Simulation summary

DFT-r2SCAN predicts that the (001) surface of RuPd2NiGe2 (space group P-4m2) (6.5 Å film) has an electronic density of states near the Fermi level (within about 0.2 eV) of 1.058 states/eV per atom. DFT (LDA) gives a neutral Si-on-Ti antisite in Ti2SiGe (space group C2/m) (28-atom cell, from the pure elements) (remark: doubtful: it includes the strain energy of another functional's geometry) a defect formation energy of 1.4 eV. DFT-PBEsol predicts that Ge7Si5 (space group Cm) has an arithmetic mean of the Voigt and Reuss shear moduli of 52.37 GPa, a Hill-averaged Young's modulus of 128.9 GPa, a VRH Poisson's ratio of 0.230 and an empirical-model Hv of 7.909 GPa. optB86b-vdW predicts that K2Hg7 (space group P-3m1) has an E_form of -0.2 eV atom⁻¹. DFT-PBEsol predicts that ScAl3O6 (space group R3, no. 146) has a crystal density of 3.992 g/cm3, a mean distance to the closest neighbouring atom of 1.887 angstrom, a unit-cell parameter a of 4.918 angstrom, a unit-cell edge length c of 13.22 angstrom and an average distance from Al to its 6 nearest neighbors of 1.930 angstrom. HSE06@PBE gives B2NP (11-20) (space group P3m1, no. 156) (8.7 Å film) an EA of 3.4 eV. PET-MAD-S 1.6 (machine-learned potential) gives a neutral As-on-Zn antisite in ZnSnAs2 (space group R3m) (28-atom cell, from the pure elements) a defect formation energy of 1.9 eV. DFT-PBE predicts that a neutral hydrogen interstitial in tin(IV) sulfide (space group I-42d, no. 122) (30-atom cell) has a calculated widest DOS gap near the Fermi level E_F of 1.382 eV and a calculated highest occupied to lowest unoccupied eigenvalue gap of 0.000 eV. Measurements on undoped SnS2 (CdI2 type, P-3m1) find a band gap of 2.22 eV (single crystal, 300 K, indirect, allowed transitions, optical absorption). DFT-PBE gives Ba2PdO3 (100) (space group Immm, no. 71) (9.7 Å film) a vacuum work function of 2.5 eV. MACE-MPA-0 (machine-learned potential) predicts that Na2AlInSi4O12 (space group C2, no. 5) has an incompressibility of 107 GPa. DFT-PBE gives K3SO2 (space group P3, no. 143) a V/N of 23 A^3/atom. WC predicts that the (001) surface of CsBaI3 (space group Pnma) (10.1 Å film) has a surface energy γ of 0.2 J m⁻². DFT-PBEsol predicts that HfZr2Ti3N6 (space group C2/m) has an electronic density of states near the Fermi level (within about 0.4 eV) of 0.414 states/eV per atom. PBE+D3(BJ) gives a two-dimensional crystal of Sb4SeS5 (space group Cm, no. 8) (1 layer) an E_form of -0.3 eV atom⁻¹. DFT-PBE predicts that the (11-20) surface of Ga2Al3As4Sb (space group R3m) (4.1 Å film) has a calculated electronic band gap of 1.7 eV. DFT-PBE gives Mg2MnB6 (001) (space group C2/m, no. 12) (6.2 Å film) (remark: doubtful: the result may have an error that comes from the set-up or the analysis) a maximum site-projected spin moment of 2.478 Bohr magnetons. MACE-MPA-0 (machine-learned potential) gives barium orthostannate (space group Pbam, no. 55) a V/N of 18 A^3/atom. In the lab, Ba2SnO4 (I4/mmm) shows a volume of 16.17 Å³/atom (diffraction). DFT-PBEsol gives TiNbRu4Al2 (10-10) (space group R-3m, no. 166) (3.7 Å film) an electronic density of states near the Fermi level (within about 0.2 eV) of 0.974 states/eV per atom. PET-OMat-S (machine-learned potential) gives aluminum-site germanium in aluminum nitride (space group F-43m, no. 216) (1 in 27) a substitution energy E_sub of 2.5 eV. GFN1-xTB (tight binding) predicts that zinc-blende GaP (space group F-43m) has an incompressibility of 69 GPa. When it is measured, the bulk modulus is 89 GPa (cubic). DFT-PBE predicts that InGaAsSb (010) (space group Pmm2, no. 25) (19.8 Å film) has a vacuum work function of 4.4 eV. DFT-PBEsol predicts that neutral niobium on the hafnium site in HfZrNbN3 (space group I4mm, no. 107) (30-atom cell, from the pure elements) has a defect formation energy of 1.6 eV. DFT-PBEsol gives a neutral aluminum monovacancy in Ti2GaAl (space group Cmmm, no. 65) (under +0.75% of biaxial strain in the (100) plane ({100} on the underlying tetragonal axes), 32-atom cell) an average outward displacement of the defect's nearest neighbors of -0.011 angstrom and a maximum host-atom displacement of 0.049 angstrom. DFT-PBEsol gives anti-Ruddlesden-Popper Sr4Sb2O (space group I4/mmm) a direction-averaged hole mass m_h (harmonic mean) of 0.262 m_e, an arithmetic mean of the Voigt and Reuss shear moduli of 30.15 GPa, a Hill-averaged Young's modulus of 73.98 GPa, an elastic modulus C11 of 94.77 GPa and an elastic modulus C12 of 21.10 GPa.